DFT results

[DFT (PBEsol)] CsH2PO3Te in Cm (remark: doubtful): directionally averaged hole effective mass (harmonic mean) = 1.758 m₀
[DFT (PBEsol)] K2PtC2 in P-3m1, biaxial ε∥ = +1%, (0001) plane: atomic volume = 23.9 Å3/atom
[DFT (PBE)] CdIn2Se2Te2 in C2: d_min(Te–first shell) = 2.820 angstrom, maximum first-shell bond length around tellurium = 2.856 angstrom
[BLYP] BaBi2Pb in P4/mmm: bulk elastic modulus = 30 GPa
[MACE-MPA-0 (machine-learned potential)] AuAl in Fd-3m, on the lattice of LiAl (remark: without LO-TO splitting): highest phonon wavenumber at q = 0 (without LO–TO splitting) = 282 cm-1
[DFT (PBEsol)] Au2PbP2 in Cmcm, -0.75% biaxial strain in the (001) plane: mean density of states in a window of roughly ±0.2 eV centred on EF = 0.328 states/eV per atom, ΔE vs. the undeformed cell = 1.362 meV atom⁻¹, avg. in-plane stress (+ = tension) = -1.389 GPa
[DFT (PBE)] ordered Sn0.5Ge0.25Si0.25O2 in P2/m: directionally averaged hole effective mass (harmonic mean) = 1.411 m₀
[r²SCAN+D3(BJ)-ATM] HfTi2VO8 in Pm, under uniaxial strain of +2.4% in the [100] direction: largest local spin magnetic moment μ_spin = 0.786 μ_B
[DFT (LDA)] ordered In0.5Ga0.5P0.5As0.5 in Pmm2, under uniaxial strain of +2.4% in the [010] direction: atomic volume = 23.7 Å3/atom
[PET-OMat-S (machine-learned potential)] LiRhAl2 in Fm-3m, -1% biaxial strain in the (001) plane: atomic volume = 13.6 Å3/atom [experiment: unstrained LiRhAl2 (Fm-3m): volume 13.35 Å³/atom (diffraction)]
[DFT (PBEsol)] Al3P2As in P3m1: lowest zone-centre optic mode frequency (negative when imaginary) = 74.80 cm-1, mean high-frequency relative permittivity = 8.709, orientationally averaged refractive index in the long-wavelength limit = 2.951, refractive index difference ne − no = -0.003
[DFT (r2SCAN)] TiTaRuCo5 in Pmm2, +2% biaxial strain in the (100) plane: unit-cell parameter a = 3.696 angstrom, b = 3.555 angstrom, c-axis length = 7.397 angstrom, crystal density = 10.67 g/cm^3, nearest-neighbor distance averaged over all atoms = 2.531 angstrom, d_min(Ti–first shell) = 2.510 angstrom
[SevenNet-l3i5 (machine-learned potential)] ordered LiTa0.5Nb0.5O3 in R-3: lowest zone-centre optic mode frequency (negative when imaginary) = -99.79 cm-1
[PBE+D3] Sn2GeSb in Cm: bulk elastic modulus = 52 GPa
[DFT (LDA)] h-BN in P63/mmc, +3% biaxial strain in the (0001) plane, other dimensions held: theoretical min. direct gap = 3.131 eV [experiment: BN (hexagonal layered, P63/mmc): smallest direct gap 6.36 eV (film, 300 K, photocurrent excitation spectroscopy)]
[MACE-MPA-0 (machine-learned potential)] W5Mo2 in Fmmm, +3.6% uniaxial strain along [010]: atomic volume = 16.1 Å3/atom
[DFT (LDA)] Sn2Si4C3Ge3 in Cm: theoretical bandgap = 0.00 eV
[DFT (PBEsol)] RhCo2 in P-3m1: net magnetization = 1.28 μB/atom
[PBE+D3(BJ)] Mg2SiO4 in P-3m1, +2% uniaxial strain along [0001], other dimensions held: theoretical min. direct gap = 4.558 eV [experiment: unstrained Mg2SiO4 (forsterite, olivine, Pnma): band gap 8.8 eV (approximate)]
[PET-OMat-S (machine-learned potential)] PtCuAl2 in P4mm: bulk elastic modulus = 126 GPa
[DFT (r2SCAN)] Rb2Co3HfF12 in R-3m: net magnetization = 0.17 μB/atom
[PET-MAD-S 1.6 (machine-learned potential)] ordered Ga0.5Al0.5P in P3m1: arithmetic mean of the Voigt and Reuss shear moduli = 48.98 GPa, polycrystalline Young's modulus (Hill) = 122.2 GPa, C11 = 151.8 GPa, C12 = 52.73 GPa, C13 = 34.90 GPa, C33 = 178.7 GPa
[DFT (PBEsol)] MnFe2Pt4Ni5 in Pmm2, under uniaxial strain of -3% in the [100] direction: unit-cell parameter a = 3.554 angstrom, b = 3.729 angstrom, c-axis length = 11.18 angstrom, crystal density = 13.90 g/cm^3, nearest-neighbor distance averaged over all atoms = 2.514 angstrom, d_min(Ni–first shell) = 2.419 angstrom
[DFT (r2SCAN)] Hf3S5Se, isolated sheet, +1.5% equibiaxial in-plane strain: electron effective mass m* = 0.48 m₀
[PBE+D3(BJ)] TaSbCl in P3m1: atomic volume = 21.5 Å3/atom
[MACE-MPA-0+D3(BJ) (machine-learned potential)] Te3O4 in Pmmm, at 8 gigapascals (remark: doubtful: it relaxed to a cell whose proportions differ from the given one's by over 8%): atomic volume = 19.1 Å3/atom
[DFT (PBEsol)] Fe3PtCo4 in P4/mmm: net magnetization = 1.90 μB/atom
[PET-OMAD-S+D3(BJ) (machine-learned potential)] InN in F-43m: atomic volume = 15.2 Å3/atom [experiment: InN (P63mc): volume 15.39 Å³/atom (diffraction)]
[DFT (PBE)] IrPd3Si4 in Pm, under uniaxial strain of -1.5% in the [001] direction: unit-cell parameter a = 5.594 angstrom, b = 3.506 angstrom, c-axis length = 6.057 angstrom, crystal density = 8.721 g/cm^3, nearest-neighbor distance averaged over all atoms = 2.428 angstrom, d_min(Pd–first shell) = 2.423 angstrom
[DFT (PBEsol)] MgO in Fm-3m, +3% biaxial strain in the (001) plane: atomic volume = 9.7 Å3/atom [experiment: unstrained MgO (Fm-3m): volume 9.34 Å³/atom (diffraction)]
[DFT (PBE)] Sc4Ga3BN8 in Pm, at 3 gigapascals: theoretical bandgap = 2.03 eV
[DFT (LDA)] In2Ga2P3F3 in R3: formation energy from the elements = -0.89 eV/atom